Crystal, Space group, Case, Theory, Remark, Result, observed
ordered In0.25Ga0.25Al0.5N, #111, -, HSE03, -, calculated widest DOS gap near the Fermi level EF 2.899 eV; calculated occupied-unoccupied gap 2.899 eV, -
AlGa2Sb3, #156, -, DFT (PBE), -, calculated widest DOS gap near the Fermi level EF 0.323 eV; calculated occupied-unoccupied gap 0.323 eV, -
As2Ge2Te5, #164, -, PBEsol0, -, calculated widest DOS gap near the Fermi level EF 1.147 eV; calculated occupied-unoccupied gap 1.147 eV, -
ordered Mg0.75Zn0.25O, #65, "Au_Zn, 1 in 4", PBE+D3(BJ), -, calculated widest DOS gap near the Fermi level EF 0.780 eV; calculated occupied-unoccupied gap 0.143 eV, -
ordered In0.5Al0.5P0.25As0.75, #160, -, DFT-LDA, -, calculated widest DOS gap near the Fermi level EF 0.726 eV; calculated occupied-unoccupied gap 0.726 eV, -
β-silicon nitride, -, "Al_Si, 1 in 12", DFT (PBEsol), "doubtful: the moment doesn't fit the electron count, so bands are partly filled on this k-mesh", calculated widest DOS gap near the Fermi level EF 3.912 eV; calculated occupied-unoccupied gap 0.000 eV, undoped Si3N4 (amorphous): band gap 5.0 eV (stoichiometric)
barium titanium oxide (BaTiO3), #6, under -1% of biaxial strain in the (001) plane, MS2, -, calculated widest DOS gap near the Fermi level EF 2.185 eV; calculated occupied-unoccupied gap 2.185 eV, "unstrained BaTiO3 (tetragonal, P4mm): band gap 3.2 eV (approximate)"
Ba2ZrTiO6, Fm-3m, "Hf substituting for Zr, 1 in 4", DFT (PBE), -, calculated widest DOS gap near the Fermi level EF 2.342 eV; calculated occupied-unoccupied gap 2.342 eV, "undoped Ba2ZrTiO6 (alloy, Pm-3m): band gap 3.3 eV (diffuse reflectance)"
rock-salt magnesium sulphide, -, "neutral S_i, 32-atom cell", HSE03, -, calculated widest DOS gap near the Fermi level EF 3.268 eV; calculated occupied-unoccupied gap 3.268 eV, -
SSeW, #6, "Cl_S (site 4 of 4), 25% Cl", rVV10, -, calculated widest DOS gap near the Fermi level EF 0.304 eV; calculated occupied-unoccupied gap 0.000 eV, "SSeW (P3m1): optical gap 1.9 eV (film, 1 layer, 0 K, photoluminescence)"
ordered TiSi0.5Ge0.5O4, #71, -, DFT (PBEsol), -, calculated widest DOS gap near the Fermi level EF 1.179 eV; calculated occupied-unoccupied gap 1.179 eV, -
ordered W0.5Mo0.5SeTe, #156, -, DFT (r2SCAN), -, calculated widest DOS gap near the Fermi level EF 0.388 eV; calculated occupied-unoccupied gap 0.388 eV, -
ordered W0.5Mo0.5Te2, #164, "Cl_Te (site 1 of 4), 1 in 24", rev-vdW-DF2, -, calculated widest DOS gap near the Fermi level EF 0.542 eV; calculated occupied-unoccupied gap 0.000 eV, -
Al2InN3, #156, -, hybrid DFT (HSE06), -, calculated widest DOS gap near the Fermi level EF 1.671 eV; calculated occupied-unoccupied gap 1.671 eV, -
Hf2S5SeZr, #156, -, hybrid DFT (HSE06), -, calculated widest DOS gap near the Fermi level EF 1.083 eV; calculated occupied-unoccupied gap 1.083 eV, -
wurtzite zinc(II) sulfide, #186, -, hybrid DFT (HSE06), -, calculated widest DOS gap near the Fermi level EF 3.397 eV; calculated occupied-unoccupied gap 3.397 eV, "band gap 3.91 eV (2H, 2 K, gap at Gamma)"
wurtzite AlN, P63mc, "As substituting for N, 1 in 18", HSE06@PBE, -, calculated widest DOS gap near the Fermi level EF 4.009 eV; calculated occupied-unoccupied gap 4.009 eV, "undoped AlN (wurtzite, P63mc): band gap 6.2 eV (298 K)"
Na3As-type lithium phosphide, -, "Si_P, under +2% of biaxial strain in the (0001) plane, 1 in 18", DFT (r2SCAN), -, calculated widest DOS gap near the Fermi level EF 0.804 eV; calculated occupied-unoccupied gap 0.000 eV, -
ordered Si0.75Ge0.25O2, #1, -, HSE06@PBE, -, calculated widest DOS gap near the Fermi level EF 6.953 eV; calculated occupied-unoccupied gap 6.953 eV, -
ordered Si0.5Ge0.5, #6, "Al_Si (site 4 of 4), 1 in 16", TPSS, -, calculated widest DOS gap near the Fermi level EF 0.303 eV; calculated occupied-unoccupied gap 0.000 eV, "Si0.5Ge0.5 (alloy, amorphous): optical gap 1.43 eV (film, hydrogenated a-Si,Ge:H, about 50 at.% Ge, magnetron sputtered, Tauc plot)"
ordered Ga2Sn0.5Si0.5O5, #38, -, HSE06@PBE, -, calculated widest DOS gap near the Fermi level EF 4.014 eV; calculated occupied-unoccupied gap 4.014 eV, -
ordered CsMgBr1.5I1.5, #187, -, DFT (PBEsol), -, calculated widest DOS gap near the Fermi level EF 3.485 eV; calculated occupied-unoccupied gap 3.485 eV, -
Sr2HfZrO6, I4/m, "K substituting for Sr, 1 in 8", DFT (PBE), -, calculated widest DOS gap near the Fermi level EF 3.839 eV; calculated occupied-unoccupied gap 0.000 eV, -
ordered Mg0.375Cd0.125Zn0.5S, #6, -, DFT (PBEsol), -, calculated widest DOS gap near the Fermi level EF 2.029 eV; calculated occupied-unoccupied gap 2.029 eV, -
HfSeS, P-3m1, "Bi substituting for Hf (next to 6 Se), 1 in 12", revPBE, -, calculated widest DOS gap near the Fermi level EF 0.292 eV; calculated occupied-unoccupied gap 0.000 eV, -
platinum(IV) sulfide (PtS2), -, sheet, LAK, -, calculated widest DOS gap near the Fermi level EF 2.162 eV; calculated occupied-unoccupied gap 2.162 eV, -
Pb2ZrTiO6, Amm2, -, DFT (PBEsol), -, calculated widest DOS gap near the Fermi level EF 2.200 eV; calculated occupied-unoccupied gap 2.200 eV, -
GaInO3, #161, -, LAK, -, calculated widest DOS gap near the Fermi level EF 2.694 eV; calculated occupied-unoccupied gap 2.694 eV, "GaInO3 (β-Ga2O3 type, C2/m): band gap 3.3 eV (approximate)"
ordered GaTe0.75Se0.25, #156, "neutral Te_Se, 32-atom cell", HSE06@PBE, doubtful, calculated widest DOS gap near the Fermi level EF 0.816 eV, -
HfO8Ti2V, #10, "neutral Li_i, 24-atom cell", DFT (PBEsol), -, calculated widest DOS gap near the Fermi level EF 1.293 eV; calculated occupied-unoccupied gap 0.000 eV, -
TlSe-type indium monotelluride, -, -, SCAN, -, calculated widest DOS gap near the Fermi level EF 0.200 eV; calculated occupied-unoccupied gap 0.200 eV, "band gap 0.4 eV (tetragonal TlSe-type, 77 K, scanning tunnelling spectroscopy)"
cinnabar cadmium telluride, -, -, PBE0, -, calculated widest DOS gap near the Fermi level EF 1.617 eV; calculated occupied-unoccupied gap 1.617 eV, CdTe (F-43m): band gap 1.45 eV (298 K)